First-principles data

Crystal & Symmetry & System & Method & Remark & Highest zone-center phonon [cm-1] & measured \\
\hline
monoclinic AlBN$_2$ & No. 6 & - & rVV10 & without LO-TO splitting & 1397 & - \\
CdZn3Ge2O8 & R-3m & - & PET-OMAD-S (machine-learned potential) & without LO-TO splitting & 715 & - \\
hexagonal ScNiAl & No. 189 & - & PBEsol & without LO-TO splitting & 332 & - \\
rhombohedral FrKBr$_2$ & No. 166 & - & vdW-DF2 & without LO-TO splitting & 114 & - \\
Cd6Be2Se5Te3 & P3m1 & - & PBEsol & without LO-TO splitting & 518 & - \\
cubic Cs$_2$AgScCl$_6$ & No. 225 & - & r2SCAN & without LO-TO splitting & 297 & - \\
trigonal ordered Sn$_{0.25}$Ge$_{0.125}$Si$_{0.625}$ & No. 156 & +1.6% (0001) biaxial strain, out-of-plane dimension fixed & PBEsol & without LO-TO splitting & 441 & - \\
rock-salt HgS & Fm-3m & - & rVV10 & without LO-TO splitting & 126 & HgS (cinnabar, P3121): highest zone-centre phonon = 347.6 cm⁻¹ (powder, Raman spectroscopy) \\
NbIrLi & P-62m & - & PET-OMat-S (machine-learned potential) & without LO-TO splitting & 498 & - \\
CaMn2P2 & P-3m1 & - & HSEsol & doubtful: it relaxed to a cell whose proportions differ from the given one's by over 8%; without LO-TO splitting & 283 & - \\
orthorhombic SiH$_3$Cl (chlorosilane) & No. 36 & 4 GPa & HSE06+D3 & without LO-TO splitting & 2369 & - \\
orthorhombic AlTeS & No. 63 & 4.5 GPa & r2SCAN & without LO-TO splitting & 383 & - \\
rhombohedral CsRb$_2$BiF$_6$ & No. 146 & - & PBEsol & without LO-TO splitting & 422 & - \\
cubic HfCu$_3$S$_4$ & No. 215 & - & PBEsol & without LO-TO splitting & 385 & - \\
FeCo5 & P-62m & - & PET-OMat-S (machine-learned potential) & without LO-TO splitting & 266 & - \\
spinel CdIn2O4 & Fd-3m & -1.2% biaxial strain in the (111) plane & HSE06 & without LO-TO splitting & 623 & - \\
cubic Ti$_3$AlC & No. 221 & ε_[110] = +0.75%, uniaxial & HSEsol & without LO-TO splitting & 739 & - \\
ferruccite (sodium fluoborate) & - & 3 GPa & r2SCAN & without LO-TO splitting & 1123 & - \\
PbHf$_2$N & P6$_3$/mmc, hexagonal & - & SevenNet-0 (machine-learned potential) & without LO-TO splitting & 421 & - \\
hexagonal Hf$_5$ZrO$_6$ & No. 174 & +3% shear, axes [1-100] and [0001] & PBEsol & without LO-TO splitting & 556 & - \\
orthorhombic TlCu$_2$Bi & No. 59 & - & HSEsol & without LO-TO splitting & 205 & - \\
Sn4PbSi3 & R3m & - & PET-OMat-S (machine-learned potential) & without LO-TO splitting & 420 & - \\
trigonal InSbCl$_6$ & No. 149 & - & r2SCAN+D3(BJ) & without LO-TO splitting & 265 & - \\
rutile VO2 & P42/mnm & +0.75% biaxial strain in the (110) plane & HSE06 & doubtful: the result may have an error that comes from the set-up or the analysis; without LO-TO splitting & 784 & unstrained VO2 (low-temperature phase, P21/c): highest zone-centre phonon = 710 cm⁻¹ (infrared-active, E perpendicular to a_m, infrared spectroscopy) \\